PBEsol run on ordered MgS₀.₂Te₀.₈ (space group #119) finished: low-frequency dielectric constant = 8.0
PBEsol run on Hf2N2Te (space group Immm) (remark: doubtful) finished: orientationally averaged electronic relative permittivity ε_r,∞ = 9.804, direction-averaged n(0) = 3.131
SG4 run on SnPd₂Au₂Sb (space group #160) finished: calculated E_gap = 0.00 eV
PBEsol run on Li2O (space group P42/mnm), -2.4% biaxial strain in the (110) plane finished: V/N = 9.0 Å³/atom; vs expt.: unstrained Li2O (Fm-3m): volume 8.22 Å³/atom (diffraction)
r2SCAN run on AlGaSc₃N₅ (space group #107), fixed Sc₃InAlN₅ cell (remark: without LO-TO splitting) finished: maximum zone-center phonon frequency (no LO-TO splitting) = 738 1/cm
MACE-MPA-0+D3(BJ) (machine-learned potential) run on CdCsSb (space group #194) finished: c44 = 10.22 GPa, Voigt-Reuss-Hill Poisson ratio ν_VRH = 0.249, longitudinal wave velocity of the polycrystalline aggregate = 2.721 km s⁻¹, shear sound speed (polycrystalline) = 1.572 km s⁻¹, Debye temperature Θ_D from the average sound velocity = 152.3 K
LDA run on NaCl, biaxial ε_∥ = +2.4%, (110) plane finished: elastic strain energy = 4.170 meV/atom, average in-plane normal stress (+ tensile, − compressive) = 1.305 GPa
PET-OMat-S (machine-learned potential) run on VB₃ (space group #166) (remark: without LO-TO splitting) finished: maximum zone-center phonon frequency (no LO-TO splitting) = 953 1/cm